First-principles data

Task: estimate the GW (G0W0 from r2SCAN) result for Zn2Si2PAs3 in C2 (+1% biaxial strain in the (001) plane).
Answer: calculated smallest direct gap 1.762 eV

Task: estimate the LDA result for AlP in P4_2/mnm (+3% biaxial strain in the (100) plane) (remark: doubtful).
Answer: static dielectric constant 10.9
In the lab, unstrained AlP (F-43m) shows a static permittivity of 9.8 (compilation).

Q: What does vdW-DF3-opt2 give for InSiS3 in P-31m (-0.5% biaxial strain in the (0001) plane)?
A: The volume is 21.5 Å³ per atom.

Task: estimate the BEEF-vdW result for Cu2MnZrTe4 in Fmm2.
Answer: volume 30.6 Å³ per atom

Q: What does r²SCAN give for Ga2AsSb in P3m1 (at 6 GPa)?
A: The change in volume is -7.984 %.

Task: estimate the HSE06 result for CrCu4 in C2/m.
Answer: density of states within about 0.4 eV of the Fermi level 0.421 states/eV per atom

Task: estimate the r²SCAN result for NaBZrO4 in I-4.
Answer: volume 13.7 Å³ per atom

Task: estimate the r²SCAN result for NiAl3 in C2/m.
Answer: density of states within about 0.2 eV of the Fermi level 0.452 states/eV per atom and mean Fermi velocity 6.703 10⁵ m/s

Q: What does rVV10 give for In3GaSe3S in Cm (+1.5% uniaxial strain along [001])?
A: The lowest optical phonon at the zone centre (negative if imaginary) is 41.03 cm⁻¹.

Task: estimate the HSE06 result for SbTe5 in P2/m (+3% biaxial strain in the (001) plane) (remark: without LO-TO splitting).
Answer: highest zone-center phonon frequency 148 cm⁻¹

Q: What does PBEsol+DMFT give for MoPtO4 in I4_1md (on the lattice of MnPtO4)?
A: The largest lasting moment of a d shell in the paramagnet is 1.346 μB and the largest instantaneous moment of a d shell is 1.979 μB.

Q: What does HSE06 give for Rb3CuI2 in Immm (on the lattice of Rb3AuI2)?
A: The calculated smallest direct gap is 2.732 eV.

Task: estimate the GFN1-xTB (tight binding) result for Ga3Al2P3As2 in Imm2.
Answer: lowest optical phonon at the zone centre (negative if imaginary) 55.79 cm⁻¹

Q: What does HSE06 give for Sc5AlN6 in Pmmm?
A: The formation energy is -1.91 eV per atom.

Q: What does SevenNet-l3i5 (machine-learned potential) give for Ag3Sc2Au2Zn in P-4m2 (remark: without LO-TO splitting)?
A: The highest zone-center phonon frequency is 194 cm⁻¹.

Task: estimate the AM05 result for Ca2SeTe in R3m (remark: doubtful: it includes the strain energy of another functional's geometry).
Answer: energy relative to the R-3m structure 71.07 meV/atom

Q: What does LDA give for InS in R-3m (-3% biaxial strain in the (0001) plane)?
A: The energy relative to the unstrained cell is 14.22 meV/atom and the mean in-plane stress, positive in tension is -3.171 GPa.

Q: What does SCAN+rVV10 give for Hg5ZnSe2Te4 in P3m1?
A: The volume is 31.1 Å³ per atom.

Task: estimate the OFR2 result for MgIn3 in I4/mmm.
Answer: formation energy -0.05 eV per atom

Task: estimate the r2SCAN+rVV10 result for Ni2GeO4 in Fd-3m (at 4 GPa).
Answer: largest spin moment on one atom 1.671 μB
When Ni2GeO4 (spinel, Fd-3m) at ambient pressure is measured, the ordered moment is 2.2 μB (for Ni, neutron diffraction).

Q: What does r2SCAN+rVV10 give for BaPbWO6 in P312 (remark: doubtful)?
A: The hole mass (harmonic mean over directions) is 4.639 m_e.

Q: What does PBEsol give for Mg3Pd6Ag2Au in C2/m (remark: without LO-TO splitting)?
A: The highest zone-center phonon frequency is 253 cm⁻¹.

Task: estimate the evGW@r2SCAN result for W3S5Se in P3m1.
Answer: calculated band gap 1.54 eV

Task: estimate the PBEsol result for RhCuAl6 in Fm-3m.
Answer: bulk modulus 122 GPa